Simulation summary

- orthorhombic Si₃GeSn₂ [Imm2, #44], +0.8% axial strain in the [001] direction: PET-OMAD-S (machine-learned potential) volume 25 Å³ per atom
- thortveitite-type manganese(II) pyrophosphate [C2/m, #12]: CHGNet 0.3.0 (machine-learned potential) volume 12 Å³ per atom [experiment: volume 11.45 Å³/atom (diffraction)]